First-principles data

According to PBEsol, indium [P6/mmm] has a mean atomic volume of 26.5 A^3/atom. In the lab, In (I4/mmm) shows a volume of 25.49 Å³/atom (diffraction).

According to SevenNet-l3i5 (machine-learned potential), CoWP [Pnma] (+0.5% biaxial strain in the (001) plane) has a mean atomic volume of 12.3 A^3/atom.

According to PBE, LiAg2Cd [Fm-3m] has a mean atomic volume of 18.1 A^3/atom.

At the rigid-ion Morse (force field) level, MgZnO2 [Cm] (+2.4% uniaxial strain along [010]) shows a mean atomic volume of 11.9 A^3/atom.

According to PBE, Mo2ZrN3 [P-3m1] (+2% biaxial strain in the (0001) plane) has a mean atomic volume of 11.0 A^3/atom.

According to PBE, Zn3Mg2O5 [R-3m] (at 3 GPa) has a mean atomic volume of 9.8 A^3/atom.

According to SevenNet-0 (machine-learned potential), tetragonal thallium pertechnetate has a mean atomic volume of 19.4 A^3/atom.

According to r2SCAN+D4, AuSbPBr [P3m1] has a mean atomic volume of 25.8 A^3/atom.

At the PBE level, LiInSe [P4/mmm] shows a mean atomic volume of 25.8 A^3/atom.

According to PBE, LaNiO3 [Pm-3m] (at 2 GPa) has a mean atomic volume of 11.2 A^3/atom. Measurements on LaNiO3 (R-3c) at ambient pressure find a volume of 11.25 Å³/atom (diffraction).

At the SevenNet-0 (machine-learned potential) level, Si3GeO8 [Cm] shows a mean atomic volume of 9.3 A^3/atom.

At the PBE level, AlGaY2N4 [P3m1] shows a mean atomic volume of 14.8 A^3/atom.

At the PBE level, chromium phosphide [F-43m] shows a mean atomic volume of 18.6 A^3/atom. Experimentally, CrP (Pnma) has a volume of 12.47 Å³/atom (diffraction).

At the PBEsol level, Mn2SeTe [Cm] (-2% biaxial strain in the (010) plane) shows a mean atomic volume of 24.9 A^3/atom.

According to PBEsol, orthorhombic zinc germanium nitride (+3% biaxial strain in the (001) plane) has a mean atomic volume of 11.9 A^3/atom. As measured, unstrained ZnGeN2 (Pna21) has a volume of 11.40 Å³/atom (diffraction).

According to PET-OMat-S (machine-learned potential), NiIrTi2Si2 [P2_1/m] (+0.75% uniaxial strain along [001]) has a mean atomic volume of 14.0 A^3/atom.